Q: What does revTPSS give for NaCaB5O6(OH)6·5H2O (P-1, #2)?
A: The computed min. direct gap is 5.49 eV.

Task: estimate the vdW-DF3-opt2 result for rock-salt LiCl.
Answer: longitudinal sound speed c_l 5.64 km s⁻¹, transverse speed of sound 3.38 km s⁻¹ and θ_Debye 438 K
When it is measured, the longitudinal speed of sound is 5.26 km/s (298 K), the transverse speed of sound is 3.046 km/s (rock salt, 295 K, Hill average of measured single-crystal constants, ultrasonic pulse) and the Debye temperature is 420 K (from measurements near half the Debye temperature).

Task: estimate the DFT (PBE) result for Li(H2SeO3)(HSeO3) (Pc).
Answer: formation energy -1.05 eV per atom
Measurements on it find a formation enthalpy of -1371.7 kJ/mol (single crystal, 298.15 K, solution calorimetry).

Q: What does optB88-vdW give for gamma'-MoC?
A: The formation energy is 0.03 eV per atom.
In experiments on MoC (phase not stated), the formation enthalpy is -28.5 kJ/mol, or -0.148 eV/atom (298.15 K).